{"formula": "Sr3CaRh8", "sg": "R3m", "xc": "r²SCAN", "4d-projected local density of states at the Fermi level per eV per strontium atom": 0.14, "3d-projected local density of states at the Fermi level per eV per calcium atom": 0.10, "4d-projected local density of states at the Fermi level per eV per rhodium atom": 0.97}
{"formula": "CuScSnSe3", "sg": "Pnma", "xc": "r²SCAN", "mean atoms-in-molecules (AIM) charge on Cu [e]": 0.39, "mean atoms-in-molecules (AIM) charge on Sc [e]": 1.77, "mean atoms-in-molecules (AIM) charge on Sn [e]": 0.95, "mean atoms-in-molecules (AIM) charge on Se [e]": -1.04}
{"formula": "LaRhPd", "sg": "Imma", "xc": "r²SCAN", "avg. Bader vol. (La) [Å3]": 20.1, "avg. Bader vol. (Rh) [Å3]": 19.0, "avg. Bader vol. (Pd) [Å3]": 18.4}
{"formula": "BaYAg2", "sg": "P4/mmm", "xc": "r²SCAN", "first-neighbor distance r(Ag–Ag) [Å]": 3.04, "d_NN(Y–Ag) [Å]": 3.09, "d_NN(Ba–Ag) [Å]": 3.59}
{"formula": "SrPtSn2", "sg": "Cmcm", "xc": "r²SCAN", "real part of the dielectric function at 633 nm": 1.8, "ε_2 at 633 nm": 12}
{"formula": "NbNi4B2", "sg": "Cmmm", "xc": "r²SCAN", "first-neighbor distance r(B–B) [Å]": 1.76, "d_NN(Ni–B) [Å]": 2.09, "d_NN(Nb–B) [Å]": 2.53}
{"formula": "Ag3IrI2Cl6", "sg": "C2/m", "xc": "r2SCAN+rVV10", "cell volume per atom [Å³/atom]": 24.7}
{"formula": "C9H12Cl2CuN4", "sg": "P-1", "xc": "HSE", "largest sphere-integrated Cu moment magnitude [μB]": 0.68}
{"formula": "ScTi2Fe9", "sg": "R-3m", "xc": "r²SCAN", "mean atoms-in-molecules (AIM) charge on Sc [e]": 1.59, "mean atoms-in-molecules (AIM) charge on Ti [e]": 1.28, "mean atoms-in-molecules (AIM) charge on Fe [e]": -0.46}
{"formula": "Tm2O3", "sg": "Ia-3", "xc": "HSE", "remark": "4f levels left out", "calculated minimum direct band gap [eV]": 5.65, "experiment": "band gap 5.4 eV"}
{"formula": "Ca3YZn4", "sg": "P4/mmm", "xc": "r²SCAN", "plasma energy [eV]": 4.74, "√⟨v_F²⟩ [×10⁵ m/s]": 5.85, "figure of merit ρ_0λ [×10⁻¹⁶ Ω m²]": 13.4, "lowest Drude plasma frequency [eV]": 3.72, "largest principal plasma frequency [eV]": 5.17, "product of bulk resistivity and mean free path (ρ_0λ) along the optimal axis [×10⁻¹⁶ Ω m²]": 11.8}
{"formula": "Pt3AgZn4", "sg": "Pmmm", "xc": "r²SCAN", "interband part of Im ε(ω) at a photon energy of 3 eV": 8.6, "interband part of Im ε(ω) at a photon energy of 5 eV": 6.6}
{"formula": "Sc2Se3", "sg": "R-3c", "xc": "r²SCAN", "calculated minimum direct band gap [eV]": 1.54, "experiment": "Sc2Se3 (Fddd): band gap 2.13 eV"}
{"formula": "Y2NiF8", "sg": "C2/m", "xc": "r2SCAN+U", "Weiss temperature [K]": -2.4}
{"formula": "HfFeSb", "sg": "P-62m", "xc": "r²SCAN", "d_NN(Fe–Sb) [Å]": 2.63, "d_NN(Hf–Sb) [Å]": 2.86}
{"formula": "Ba2RhBi6", "sg": "P-3m1", "xc": "r2SCAN+rVV10", "ħω_p (intraband, unscreened) [eV]": 3.54, "unscreened plasma energy (minimum over polarisation directions) [eV]": 2.78, "lowest plasmon energy [eV]": 10.34, "plasmonic quality factor −ε_1/ε_2 at 633 nm": 0.27, "solar absorptance at zero transmittance [%]": 37, "visible light transmission (VLT) through a 10 nm film [%]": 23}
{"formula": "NaCrSi2O6", "sg": "C2/c", "xc": "r2SCAN+U", "dE_g/dP [meV/GPa]": 36.6, "calculated volume deformation potential of the band gap a_V [eV]": -4.80, "calculated rate of change of the minimum vertical gap with the natural logarithm of volume [eV]": -4.07, "logarithmic volume derivative of the magnetic moment": 0.10, "B [GPa]": 131, "experiment": "bulk modulus 134 GPa (with a fitted pressure derivative of 2.0, by high-pressure x-ray diffraction, on a single crystal)"}
{"formula": "VSe4", "sg": "C2/c", "xc": "r2SCAN+rVV10", "electron effective mass along b [m₀]": 0.20, "electron effective mass m_e* at 12° to [101] [m₀]": 1.5, "effective electron mass at 23° to the c direction [m₀]": 2.9}
{"formula": "FeSn4", "sg": "I4/mmm", "xc": "r2SCAN + spin-orbit coupling", "m_orb(Fe) for M ∥ c [μB]": 0.087, "μ_orb of Fe (spins ∥ [110]) [μB]": 0.067}
{"formula": "LaNi6Sn6", "sg": "Immm", "xc": "r²SCAN", "V_zz(La) [×10²¹ V/m²]": -4.96, "EFG asymmetry parameter η at the La site": 0.11, "La quadrupolar coupling constant C_Q (absolute value) [MHz]": 24.7, "highest NQR transition frequency for La [MHz]": 5.28}
{"formula": "MgAg2Zn6", "sg": "Immm", "xc": "r²SCAN", "formation energy per atom [eV/atom]": -0.02}
{"formula": "Ti2CrAu", "sg": "P4/mmm", "xc": "r²SCAN", "average interband ε₂ between 800 and 2500 nm": 29}
{"formula": "C10H12O14Y2", "sg": "P-1", "xc": "r2SCAN+rVV10", "distance to the convex hull [meV atom⁻¹]": 83, "atomisation energy per atom [eV/atom]": 5.32, "density ρ [g cm⁻³]": 2.45}
{"formula": "Er5Si4", "sg": "P2_1/c", "xc": "r²SCAN", "D(E_F) [per eV per atom]": 0.44}
{"formula": "CoAu3Al6", "sg": "P3m1", "xc": "r²SCAN", "modulus of rigidity (G) [GPa]": 55.8, "E [GPa]": 146, "Poisson coefficient": 0.31, "density ρ [g cm⁻³]": 8.28, "B [GPa]": 129, "universal anisotropic index": 0.61}
{"formula": "BaAg8Zn4", "sg": "I4/mmm", "xc": "r²SCAN", "bulk modulus B_0 [GPa]": 78}
{"formula": "NiCuZn2", "sg": "Cmmm", "xc": "r²SCAN", "V_zz(Ni) [×10²¹ V/m²]": 1.24, "EFG asymmetry parameter η at the Ni site": 0.17, "Ni quadrupolar coupling constant C_Q (absolute value) [MHz]": 4.85, "highest NQR transition frequency for Ni [MHz]": 2.44, "V_zz(Cu) [×10²¹ V/m²]": -2.35, "EFG asymmetry parameter η at the Cu site": 0.46}
{"formula": "Ca2RhIn6", "sg": "P-3m1", "xc": "r²SCAN", "interband part of Im ε(ω) at a photon energy of 0.5 eV": 90, "interband part of Im ε(ω) at a photon energy of 0.75 eV": 72, "interband part of Im ε(ω) at a photon energy of 1 eV": 59, "interband part of Im ε(ω) at a photon energy of 1.25 eV": 42, "interband part of Im ε(ω) at a photon energy of 1.5 eV": 26, "interband part of Im ε(ω) at a photon energy of 2 eV": 13}
{"formula": "AlV2Se4", "sg": "Fd-3m", "xc": "r²SCAN", "formation energy per atom [eV/atom]": -1.00}
{"formula": "2H-CuGaO2", "sg": "P63/mmc", "xc": "r²SCAN", "m*_DOS (electrons) [m₀]": 0.50, "effective density of states in the conduction band at room temperature [cm⁻³]": 8.9e+18, "E_CB2 − E_CB1 [eV]": 1.29, "hole effective mass m_p* [m₀]": 2.9, "hole density-of-states effective mass [m₀]": 20, "N_v at room temperature [cm⁻³]": 2.3e+21}
{"formula": "Ag5BiCl12", "sg": "P-1", "xc": "r2SCAN+rVV10", "V_zz(Bi) [×10²¹ V/m²]": 12.9, "EFG asymmetry parameter η at the Bi site": 0.24, "Bi quadrupolar coupling constant C_Q (absolute value) [MHz]": 131, "highest NQR transition frequency for Bi [MHz]": 21.8}
{"formula": "La2NiSi", "sg": "P2_1/m", "xc": "r²SCAN", "46 component of the elastic stiffness tensor in Voigt notation [GPa]": -2.6}